Formula & Space group & System & Functional & Result & observed \\
\hline
rhombohedral CoPt$_{2}$Al$_{4}$ & #166 & - & OFR2 & DOS within ~0.4 eV of E$_{F}$ 0.242 states/eV per atom & - \\
tetragonal Ti$_{2}$TaNbC$_{4}$ & #99 & - & DFT-HSE06 & DOS within ~0.4 eV of E$_{F}$ 0.213 states/eV per atom & - \\
tetragonal Mg$_{4}$AgGa$_{5}$ & #123 & (110)-oriented surface, 8.5 Å film & DFT-PBEsol & DOS within ~0.2 eV of E$_{F}$ 0.420 states/eV per atom & - \\
2H-NbS$_{2}$ & - & Nb-site La, 1 in 8 & HSE06+D3(BJ) & DOS within ~0.4 eV of E$_{F}$ 0.337 states/eV per atom & - \\
orthorhombic SrSeO$_{4}$ & #63 & - & DFT-r2SCAN & formation energy from the elements -1.84 eV per atom & SrSeO4 (monoclinic, P21/c): formation enthalpy = -1156 kJ/mol \\
orthorhombic CaLaCuSSe$_{2}$ & #63 & neutral vacant La site, 36-atom cell & BEEF-vdW & calculated maximum gap around the Fermi energy 1.331 eV; calculated energy of the lowest unoccupied state relative to the highest occupied state 0.000 eV & - \\
orthorhombic YTaN$_{2}$ & #62 & - & r²SCAN+D3(BJ) & DOS within ~0.4 eV of E$_{F}$ 0.191 states/eV per atom & - \\
hexagonal La$_{6}$GaSb$_{2}$ & #189 & (10-10)-oriented surface, 7.4 Å film & HISS & calculated energy gap 0.00 eV & - \\
monoclinic Fe$_{2}$Zr$_{3}$Si$_{4}$ & #12 & - & HISS & DOS within ~0.2 eV of E$_{F}$ 0.227 states/eV per atom & - \\
monoclinic ordered InP$_{0.5}$Sb$_{0.5}$ & #5 & (100)-oriented surface, 4.4 Å film & r²SCAN+D3(BJ)-ATM+SOC & conduction band minimum below the vacuum level 3.55 eV & - \\
hexagonal SmCuSi & #194 & - & DFT-r2SCAN & atomic volume 20.6 A^3/atom & volume = 19.39 Å³/atom (diffraction) \\
Mo2CrRuN4 & P3m1 & - & DFT (LDA) & DOS within ~0.4 eV of E$_{F}$ 0.639 states/eV per atom & - \\